r²SCAN run on Ag2Bi2SeTe3 (C2/m) finished: enthalpy of formation = -0.19 eV atom⁻¹
PBEsol run on In2Ga2N3As (Pmm2), +3.6% biaxial strain in the (010) plane, other dimensions held finished: density of states within about 0.2 eV of the Fermi energy = 0.138 states/eV per atom, strain energy = 32.45 meV atom⁻¹, average in-plane stress (tensile positive) = 8.413 GPa
PBEsol run on AgAuO2 (Pmmm, #47), lattice parameters set to AgCuO2 values finished: density of states within about 0.2 eV of the Fermi energy = 0.334 states/eV per atom, average Fermi velocity = 3.685 10⁵ m/s, direction-averaged ρλ = 18.69 10⁻¹⁶ Ω m²
AK13 run on InTaO4 (C2/m, #12) finished: computed energy gap = 4.66 eV
evGW@r2SCAN run on Cu4SnSiS6 (Cm, #8) finished: computed Eg^dir = 1.270 eV [observed: Cu2Sn0.5Si0.5S3 (alloy, Cc): band gap 1.4 eV]
WC run on Si5CGe4 (R3m) finished: density of states within about 0.2 eV of the Fermi energy = 0.072 states/eV per atom
PBEsol run on WMnIrRh (I-4m2) (remark: not the ground state) finished: volume per atom = 13.6 Å³/atom
r²SCAN run on In5Al2As7 (R3m, #160) finished: me* = 0.04 mₑ